According to DFT-LDA, the (110) surface of rock-salt TiN (space group Fm-3m) (7.4 Å film) has a work function of 3.48 eV. As measured, TiN (Fm-3m) has a work function of 4.7 eV.
According to DFT (PBE), a (11-20)-oriented surface of Au2Ge2Te5 (space group P-3m1) (film thickness 8.4 Å) has a work function of 4.72 eV.
At the DFT (PBE) level, the (001) surface of AgO (space group P21/c) (10.7 Å film) shows a work function of 5.86 eV.
At the revPBE level, a (101)-oriented surface of CoNiSi4 (space group P4/mmm) (film thickness 12.3 Å) shows a work function of 4.78 eV.
At the DFT-LDA level, the (11-20) surface of Ge2SiC (space group P3m1) (5.3 Å film) shows a work function of 4.97 eV.
At the DFT (PBE) level, a (100)-oriented surface of CuS2 (space group Pnnm) (film thickness 11.8 Å) shows a work function of 5.22 eV.
At the DFT (r2SCAN) level, a (11-20)-oriented surface of WC-type NbN (film thickness 4.4 Å) shows a work function of 3.82 eV. In the lab, NbN (phase not stated) shows a work function of 3.92 eV.
At the DFT (PBEsol) level, a (010)-oriented surface of pyrite PdSe2 (film thickness 6.3 Å) shows a work function of 5.04 eV. When PdSe2 (puckered pentagonal layered, Pbca) is measured, the work function is 4.88 eV (film, 20 layers, Kelvin probe force microscopy).
At the DFT (PBEsol) level, a (100)-oriented surface of Ni2Cu3 (space group C2/m) (film thickness 3.6 Å) shows a work function of 4.83 eV.
According to DFT (r2SCAN), the (010) surface of TiPdSi2 (space group Pmn21) (5.7 Å film) has a work function of 4.57 eV.
According to DFT (r2SCAN), a (010)-oriented surface of AgAl3 (space group R-3m) (film thickness 4.3 Å) has a work function of 4.48 eV.
At the DFT-LDA level, a 2D form of Hf3TiSe8 (space group C2/m) (1 monolayer) shows a work function of 5.51 eV.
At the revPBE level, the (111) surface of NaTl-type LiZn (space group Fd-3m) (10.7 Å film) shows a work function of 2.27 eV.
At the DFT (PBE) level, the (111) surface of L12 AuCu3 (space group Pm-3m) (8.7 Å film) shows a work function of 4.82 eV.
According to DFT (PBE), a (010)-oriented surface of Ni2GeSi (space group Pmc21) (film thickness 5.6 Å) has a work function of 4.21 eV.
According to rev-vdW-DF2, a 2D form of 3R-NbS2 (4L) has a work function of 6.34 eV.
At the DFT (PBEsol) level, a (100)-oriented surface of Ga2Al3Sb5 (space group Imm2) (film thickness 6.5 Å) (remark: doubtful) shows a work function of 4.79 eV.
At the DFT (PBE) level, a (001)-oriented surface of Ca2InN (space group Cmcm) (film thickness 10.0 Å) shows a work function of 3.24 eV.
According to DFT (PBEsol), the point defect Sn(Sb) in a sheet of GeBiSbTe4 (1 of 4 replaced) (remark: doubtful) has a work function of 5.07 eV.
At the WC level, a (11-20)-oriented surface of WC-type MoP (film thickness 11.2 Å) shows a work function of 4.62 eV.
According to DFT (PBE), a (100)-oriented surface of SrAg2Sn2 (space group I4/mmm) (film thickness 9.2 Å) has a work function of 3.86 eV.
According to rev-vdW-DF2, a sheet of CaSiTe3 (space group R3m) (1 layer) (remark: doubtful) has a work function of 4.97 eV.
According to vdW-DF2, a thin (111)-oriented layer of Mo (thickness of about 8 Å, with substitution of the outermost Mo by Fe) has a work function of 4.19 eV.
At the SCAN level, the point defect As(Se) (next to 2 Nb and 1 W) in a sheet of NbWS2Se2 (25% As-doped, at an in-plane biaxial strain of +1.6%) (remark: doubtful) shows a work function of 5.68 eV.
At the DFT (PBE) level, the (010) surface of Li2CoTiO4 (space group C2/m) (7.4 Å film) shows a work function of 4.42 eV.
According to DFT (PBEsol), the (100) surface of YTiGe (space group P4/nmm) (6.0 Å film) has a work function of 3.64 eV.
At the DFT (PBEsol) level, a (110)-oriented surface of NbC (space group F-43m) (film thickness 8.5 Å) shows a work function of 4.00 eV. Experimentally, NbC (Fm-3m) has a work function of 4.1 eV.
According to DFT (PBEsol), a (10-10)-oriented surface of RhCo2 (space group P-3m1) (film thickness 11.3 Å) has a work function of 4.44 eV.
At the DFT (PBEsol) level, a (100) film of MgGeO3 (about 11 Å thick (on the ordered crystal's own axes), with Se for the outermost O) shows a work function of 4.38 eV.
At the PBEsol+D3 level, a 2D form of SnHgSeTe (space group R3m) (4L) (remark: doubtful) shows a work function of 4.64 eV.
According to DFT (r2SCAN), a (10-10)-oriented surface of MoGe (space group P6/mmm) (film thickness 15.6 Å) has a work function of 4.23 eV.
According to MS2, a thin (110)-oriented layer of HfRu (roughly 9 angstroms thick) has a work function of 4.49 eV.